formula & space group & method & remark & result & measured \\
\hline
Rb3NaSe2 & Ibam, orthorhombic & hybrid DFT (HSE06) & - & calculated smallest direct band-gap energy E_g,dir 2.74 eV; calculated electronic band gap E_g with SOC included 2.69 eV & - \\
C13H13N3O5 & P-1, triclinic & hybrid DFT (HSE06) & - & calculated smallest direct band-gap energy E_g,dir 2.07 eV; calculated electronic band gap E_g with SOC included 2.06 eV & - \\
CsErS2 & R-3m, rhombohedral & hybrid DFT (HSE06) & 4f levels left out & calculated smallest direct band-gap energy E_g,dir 3.68 eV & - \\
KN3O4 & P2_1/c, monoclinic & hybrid DFT (HSE06) & - & calculated smallest direct band-gap energy E_g,dir 4.53 eV; calculated electronic band gap E_g with SOC included 4.51 eV & - \\
Nb2Ir2GaBi & I-42d, tetragonal & hybrid DFT (HSE06) & - & calculated smallest direct band-gap energy E_g,dir 1.10 eV; calculated electronic band gap E_g with SOC included 1.09 eV; calculated minimum direct band gap with spin-orbit coupling 1.11 eV & - \\
CaZnSi2N4 & I-4, tetragonal & hybrid DFT (HSE06) & - & calculated smallest direct band-gap energy E_g,dir 4.51 eV; calculated electronic band gap E_g with SOC included 4.13 eV & - \\
Na2ZnRhF7 & Imma, orthorhombic & hybrid DFT (HSE06) & - & calculated smallest direct band-gap energy E_g,dir 4.46 eV; calculated electronic band gap E_g with SOC included 4.34 eV & - \\
K2BaPuO4 & P2/m & DFT (r2SCAN) & - & calculated smallest direct band-gap energy E_g,dir 1.35 eV; calculated electronic band gap E_g with SOC included 1.07 eV & - \\
GaZrBr5 & C2/c, monoclinic & hybrid DFT (HSE06) & - & calculated smallest direct band-gap energy E_g,dir 2.62 eV; calculated electronic band gap E_g with SOC included 2.60 eV & - \\
NaAg5Cl6 & C2/m, monoclinic & hybrid DFT (HSE06) & - & calculated smallest direct band-gap energy E_g,dir 2.82 eV; calculated electronic band gap E_g with SOC included 2.75 eV & - \\
KAuSe5 & Ibam, orthorhombic & hybrid DFT (HSE06) & - & calculated smallest direct band-gap energy E_g,dir 1.78 eV; calculated electronic band gap E_g with SOC included 1.75 eV; calculated minimum direct band gap with spin-orbit coupling 1.75 eV & - \\
Mg2SeBr2 & R-3m, rhombohedral & hybrid DFT (HSE06) & - & calculated smallest direct band-gap energy E_g,dir 4.25 eV; calculated electronic band gap E_g with SOC included 3.87 eV; calculated minimum direct band gap with spin-orbit coupling 4.10 eV & - \\
C9H14AgN5S3 & P6_3/m, hexagonal & hybrid DFT (HSE06) & - & calculated smallest direct band-gap energy E_g,dir 4.33 eV; calculated electronic band gap E_g with SOC included 4.29 eV & - \\
MgCdTeSe & R3m, rhombohedral & GW (G0W0 from r2SCAN) & - & calculated smallest direct band-gap energy E_g,dir 2.30 eV; quasiparticle weight at the valence band maximum 0.78; spectral weight of the quasiparticle peak at the CBM 0.81; calculated electronic band gap E_g with SOC included 2.04 eV; calculated minimum direct band gap with spin-orbit coupling 2.04 eV & - \\
CdZnSi2As4 & I-4, tetragonal & GW (G0W0 from r2SCAN) & - & calculated smallest direct band-gap energy E_g,dir 1.78 eV; quasiparticle weight at the valence band maximum 0.78; spectral weight of the quasiparticle peak at the CBM 0.78; calculated electronic band gap E_g with SOC included 1.72 eV; calculated minimum direct band gap with spin-orbit coupling 1.72 eV & - \\
NaFeVS3 & P2_1/m, monoclinic & DFT (r2SCAN) & - & calculated smallest direct band-gap energy E_g,dir 0.43 eV & - \\
Cd3(AsO4)2 & P-1, triclinic & DFT (r2SCAN) & - & calculated smallest direct band-gap energy E_g,dir 2.33 eV & - \\
NpHCl5 & C2/c, monoclinic & r2SCAN+rVV10 & - & calculated smallest direct band-gap energy E_g,dir 1.44 eV; calculated electronic band gap E_g with SOC included 1.40 eV & - \\
Mn2ScSe3 & C2/m, monoclinic & hybrid DFT (HSE06) & - & calculated smallest direct band-gap energy E_g,dir 0.39 eV & - \\
Mn3OF5 & Cm & r2SCAN+U & - & calculated smallest direct band-gap energy E_g,dir 0.30 eV & - \\
K3La2CeTe6 & C2/m, monoclinic & hybrid DFT (HSE06) & - & calculated smallest direct band-gap energy E_g,dir 2.59 eV & - \\
Ca11AlP9 & Iba2, orthorhombic & hybrid DFT (HSE06) & - & calculated smallest direct band-gap energy E_g,dir 2.38 eV; calculated electronic band gap E_g with SOC included 2.19 eV & - \\
MnMo2S4 & C2/m, monoclinic & hybrid DFT (HSE06) & - & calculated smallest direct band-gap energy E_g,dir 1.11 eV & - \\
CaPb2I6 & R-3m & hybrid DFT (HSE06) & - & calculated smallest direct band-gap energy E_g,dir 3.09 eV; calculated electronic band gap E_g with SOC included 2.18 eV; calculated minimum direct band gap with spin-orbit coupling 2.18 eV & - \\
Cs3Cd2MnF9 & P-3m1, trigonal & hybrid DFT (HSE06) & - & calculated smallest direct band-gap energy E_g,dir 4.05 eV & - \\
Zn5TeSe4 & I-4m2 & GW (G0W0 from r2SCAN) & - & calculated smallest direct band-gap energy E_g,dir 2.36 eV; quasiparticle weight at the valence band maximum 0.78; spectral weight of the quasiparticle peak at the CBM 0.81; calculated electronic band gap E_g with SOC included 2.16 eV; calculated minimum direct band gap with spin-orbit coupling 2.16 eV & - \\
wadeite-type Rb2ZrSi3O9 & - & hybrid DFT (HSE06) & - & calculated smallest direct band-gap energy E_g,dir 6.90 eV; calculated electronic band gap E_g with SOC included 6.66 eV & - \\
C20H10F8O4 & P-1 & hybrid DFT (HSE06) & - & calculated smallest direct band-gap energy E_g,dir 3.43 eV; calculated electronic band gap E_g with SOC included 3.29 eV & - \\
CdCl2-type NiI2 & - & hybrid DFT (HSE06) & - & calculated smallest direct band-gap energy E_g,dir 2.54 eV; calculated electronic band gap E_g with SOC included 2.03 eV & band gap 1.7 eV (charge-transfer gap); NiI2 (P-3m1): band gap 1.65 eV (film, 1 layer, 5 K, scanning tunnelling spectroscopy) \\
CaPd2F6 & C2/c, monoclinic & DFT (r2SCAN) & - & calculated smallest direct band-gap energy E_g,dir 1.00 eV & - \\
C8H6ClI & P1, triclinic & hybrid DFT (HSE06) & - & calculated smallest direct band-gap energy E_g,dir 3.61 eV; calculated electronic band gap E_g with SOC included 3.58 eV; calculated minimum direct band gap with spin-orbit coupling 3.59 eV & - \\
Li2ZnSnO4 & Pc & DFT (r2SCAN) & - & calculated smallest direct band-gap energy E_g,dir 2.55 eV; calculated electronic band gap E_g with SOC included 2.55 eV & - \\